Calculated properties

r2SCAN run on Zr2CoNi in Amm2 finished: a-axis length = 4.042 Å, unit cell dimension b = 3.245 Å, c-axis lattice parameter = 9.913 Å, ρ = 7.665 g/cm^3, average distance from each atom to its closest neighbor = 2.639 Å
r2SCAN run on GeSi4 in Imm2 finished: a-axis length = 3.876 Å, unit cell dimension b = 19.37 Å, c-axis lattice parameter = 5.479 Å, ρ = 2.986 g/cm^3, average distance from each atom to its closest neighbor = 2.362 Å
HSE06 run on AuRhGeS4 in Imma, -1.5% biaxial strain in the (100) plane finished: a-axis length = 7.245 Å, unit cell dimension b = 7.105 Å, c-axis lattice parameter = 9.814 Å, ρ = 6.583 g/cm^3, average distance from each atom to its closest neighbor = 2.357 Å, minimum distance from Au to its nearest neighbors = 2.393 Å
r2SCAN run on Ti-V-Mo compound Ti₂VMo₂ in R3̄m, at 4 GPa finished: a-axis length = 4.391 Å, c-axis lattice parameter = 13.53 Å, ρ = 7.468 g/cm^3, average distance from each atom to its closest neighbor = 2.635 Å, minimum distance from V to its nearest neighbors = 2.711 Å, longest V bond length in the first coordination shell = 3.054 Å
r2SCAN run on Hf₄MoSi₃ (hafnium molybdenum silicide) in I4/mcm, +0.8% biaxial strain in the (110) plane finished: a-axis length = 10.31 Å, c-axis lattice parameter = 5.229 Å, ρ = 10.68 g/cm^3, average distance from each atom to its closest neighbor = 2.669 Å, minimum distance from Hf to its nearest neighbors = 2.722 Å, longest Hf bond length in the first coordination shell = 3.408 Å
PBEsol run on CeCoSb₂ (cerium cobalt antimonide) in P4/nmm, -1.6% biaxial strain in the (110) plane finished: a-axis length = 4.299 Å, c-axis lattice parameter = 9.211 Å, ρ = 8.637 g/cm^3, average distance from each atom to its closest neighbor = 2.781 Å, minimum distance from Co to its nearest neighbors = 2.543 Å, longest Co bond length in the first coordination shell = 2.543 Å
HSE06+D3 run on C₂Cl₂FNS in P2₁2₁2₁ finished: a-axis length = 5.974 Å, unit cell dimension b = 8.436 Å, c-axis lattice parameter = 11.61 Å, ρ = 1.816 g/cm^3, average distance from each atom to its closest neighbor = 1.455 Å, minimum distance from Cl to its nearest neighbors = 1.744 Å [measured: a = 5.933, b = 8.387, c = 11.57 Å (193 K, diffraction, on the paper's own axes)]
r2SCAN run on CaNiSi₂ (calcium nickel silicide) in P6₃/mmc, +1% uniaxial strain along [0001] finished: a-axis length = 3.853 Å, c-axis lattice parameter = 10.80 Å, ρ = 3.708 g/cm^3, average distance from each atom to its closest neighbor = 2.494 Å, minimum distance from Si to its nearest neighbors = 2.320 Å, longest Si bond length in the first coordination shell = 2.585 Å
PBEsol run on LuMn₆Se₈ (lutetium manganese selenide) in Fm3̄m, +2% uniaxial strain along [111] (remark: not the ground state) finished: a-axis length = 11.91 Å, ρ = 4.473 g/cm^3, average distance from each atom to its closest neighbor = 2.509 Å, minimum distance from Se to its nearest neighbors = 2.469 Å, longest Se bond length in the first coordination shell = 2.498 Å, average lateral strain = -0.809 %
HSE06 run on ordered Rb₀.₅Li₀.₅HBrCl in C2, C2 order with 67% unlike pairs finished: a-axis length = 10.54 Å, unit cell dimension b = 8.297 Å, c-axis lattice parameter = 5.911 Å, ρ = 2.500 g/cm^3, average distance from each atom to its closest neighbor = 1.932 Å
r2SCAN run on InMgSb (indium magnesium antimonide) in R3m finished: a-axis length = 4.446 Å, c-axis lattice parameter = 29.09 Å, ρ = 5.220 g/cm^3, average distance from each atom to its closest neighbor = 2.970 Å, minimum distance from Sb to its nearest neighbors = 2.931 Å, longest Sb bond length in the first coordination shell = 3.185 Å
HSE06+D3 run on C6H4BrNO in P21/c, at 2 GPa finished: a-axis length = 14.77 Å, unit cell dimension b = 6.026 Å, c-axis lattice parameter = 6.379 Å, ρ = 2.197 g/cm^3, average distance from each atom to its closest neighbor = 1.211 Å, minimum distance from N to its nearest neighbors = 1.305 Å [measured: C6H4BrNO (P21/c): a = 15.06 Å (290 K, X-ray diffraction, on the paper's own axes)]
r2SCAN run on bismuth niobate (BiNbO₄) in Cmc2₁, +1% uniaxial strain along [010] finished: a-axis length = 3.911 Å, unit cell dimension b = 15.24 Å, c-axis lattice parameter = 5.632 Å, ρ = 7.239 g/cm^3, average distance from each atom to its closest neighbor = 2.016 Å, minimum distance from Nb to its nearest neighbors = 1.851 Å [measured: unstrained BiNbO4 (phase not stated): density 7.297 g/cm³ (from XRD lattice parameters)]
r2SCAN+D3(BJ) run on C₉H₅N in P1̄, at 2 GPa finished: a-axis length = 3.546 Å, unit cell dimension b = 8.412 Å, c-axis lattice parameter = 10.02 Å, ρ = 1.482 g/cm^3, average distance from each atom to its closest neighbor = 1.146 Å, minimum distance from C to its nearest neighbors = 1.079 Å
r2SCAN run on SrCd₂As₂ (strontium cadmium arsenide) in P3̄m1 finished: a-axis length = 4.480 Å, c-axis lattice parameter = 7.454 Å, ρ = 5.926 g/cm^3, average distance from each atom to its closest neighbor = 2.822 Å [measured: a = 4.46, c = 7.42 Å]
r2SCAN run on C₄HfSiV₂ in P3m1, at 8 GPa finished: a-axis length = 3.292 Å, c-axis lattice parameter = 9.897 Å, ρ = 6.375 g/cm^3, average distance from each atom to its closest neighbor = 1.919 Å, minimum distance from Si to its nearest neighbors = 1.821 Å, longest Si bond length in the first coordination shell = 1.974 Å
r2SCAN+D3(BJ) run on ordered Al₃Te₃.₅Se₀.₅ in Pm, at 1.5 GPa finished: a-axis length = 6.910 Å, unit cell dimension b = 3.930 Å, c-axis lattice parameter = 13.23 Å, ρ = 5.328 g/cm^3, average distance from each atom to its closest neighbor = 2.661 Å, minimum distance from Al to its nearest neighbors = 2.542 Å
r2SCAN+D3(BJ) run on S₂Se₄Ti₂W in P3m1, -1% biaxial strain in the (0001) plane finished: a-axis length = 3.321 Å, c-axis lattice parameter = 19.61 Å, ρ = 5.847 g/cm^3, average distance from each atom to its closest neighbor = 2.496 Å, minimum distance from W to its nearest neighbors = 2.442 Å, longest W bond length in the first coordination shell = 2.442 Å
PBEsol run on Li₂NiBr₅ (lithium nickel bromide) in Cm, -1.6% biaxial strain in the (010) plane finished: a-axis length = 9.833 Å, unit cell dimension b = 8.949 Å, c-axis lattice parameter = 5.174 Å, ρ = 4.049 g/cm^3, average distance from each atom to its closest neighbor = 2.437 Å, minimum distance from Li to its nearest neighbors = 2.585 Å
PBEsol run on Cr-Al compound Cr₈Al in I4/mmm finished: a-axis length = 8.538 Å, c-axis lattice parameter = 2.822 Å, ρ = 7.152 g/cm^3, average distance from each atom to its closest neighbor = 2.402 Å
r2SCAN run on ordered Ga₀.₇₅Al₀.₂₅P₀.₂₅As₀.₇₅ in P3m1 finished: a-axis length = 3.958 Å, c-axis lattice parameter = 13.05 Å, ρ = 4.613 g/cm^3, average distance from each atom to its closest neighbor = 2.416 Å, minimum distance from P to its nearest neighbors = 2.372 Å, longest P bond length in the first coordination shell = 2.405 Å
r2SCAN+D3(BJ) run on HfTaNb2S8 in C2/m, +2% biaxial strain in the (100) plane finished: a-axis length = 13.11 Å, unit cell dimension b = 3.498 Å, c-axis lattice parameter = 12.12 Å, ρ = 5.383 g/cm^3, average distance from each atom to its closest neighbor = 2.478 Å, minimum distance from S to its nearest neighbors = 2.431 Å
r2SCAN run on Pb₇SSe₅Te in R3m finished: a-axis length = 4.384 Å, c-axis lattice parameter = 75.13 Å, ρ = 7.986 g/cm^3, average distance from each atom to its closest neighbor = 3.083 Å, minimum distance from Se to its nearest neighbors = 3.085 Å, longest Se bond length in the first coordination shell = 3.096 Å
r2SCAN run on La-Co-Ga compound La₂CoGa₈ in P4/mmm finished: a-axis length = 4.341 Å, c-axis lattice parameter = 11.49 Å, ρ = 6.861 g/cm^3, average distance from each atom to its closest neighbor = 2.812 Å, minimum distance from La to its nearest neighbors = 3.070 Å, longest La bond length in the first coordination shell = 3.463 Å
PBEsol run on AsBMnO in Pmc2₁ finished: a-axis length = 2.977 Å, unit cell dimension b = 8.106 Å, c-axis lattice parameter = 4.359 Å, ρ = 4.947 g/cm^3, average distance from each atom to its closest neighbor = 1.853 Å
r2SCAN+D3(BJ) run on C7H10N2O2 in P-1, at 2 GPa finished: a-axis length = 5.766 Å, unit cell dimension b = 5.906 Å, c-axis lattice parameter = 10.32 Å, ρ = 1.647 g/cm^3, average distance from each atom to its closest neighbor = 1.120 Å, minimum distance from C to its nearest neighbors = 1.080 Å
r2SCAN run on Co-Rh-Cu-Al compound CoRh₃Cu₄Al₈ in Imm2, +0.75% biaxial strain in the (001) plane finished: a-axis length = 5.090 Å, unit cell dimension b = 8.077 Å, c-axis lattice parameter = 10.17 Å, ρ = 6.652 g/cm^3, average distance from each atom to its closest neighbor = 2.521 Å, minimum distance from Cu to its nearest neighbors = 2.521 Å
r2SCAN run on Sc-Zn-In compound ScZnIn₂ in P4/mmm finished: a-axis length = 4.359 Å, c-axis lattice parameter = 4.277 Å, ρ = 6.947 g/cm^3, average distance from each atom to its closest neighbor = 3.053 Å
PBEsol run on Ru-Co-Cu compound RuCo₅Cu₂ in P6̄m2 finished: a-axis length = 2.511 Å, c-axis lattice parameter = 16.39 Å, ρ = 9.700 g/cm^3, average distance from each atom to its closest neighbor = 2.454 Å, minimum distance from Co to its nearest neighbors = 2.412 Å, longest Co bond length in the first coordination shell = 2.533 Å
HSE06 run on RbKCu4Cl4I2 in Pm, +1.5% biaxial strain in the (100) plane finished: a-axis length = 7.280 Å, unit cell dimension b = 5.535 Å, c-axis lattice parameter = 9.172 Å, ρ = 3.757 g/cm^3, average distance from each atom to its closest neighbor = 2.562 Å, minimum distance from Cu to its nearest neighbors = 2.378 Å
r2SCAN run on Lu6Se5 in C2/m, +0.8% biaxial strain in the (001) plane finished: a-axis length = 6.860 Å, unit cell dimension b = 11.87 Å, c-axis lattice parameter = 6.750 Å, ρ = 9.312 g/cm^3, average distance from each atom to its closest neighbor = 2.793 Å, minimum distance from Lu to its nearest neighbors = 2.791 Å
r2SCAN run on La3Ni2O6 in I4/mmm finished: a-axis length = 3.933 Å, c-axis lattice parameter = 19.50 Å, ρ = 6.939 g/cm^3, average distance from each atom to its closest neighbor = 2.160 Å, minimum distance from La to its nearest neighbors = 2.353 Å, longest La bond length in the first coordination shell = 2.554 Å [measured: a = 3.969, c = 19.315 Å (298 K, diffraction)]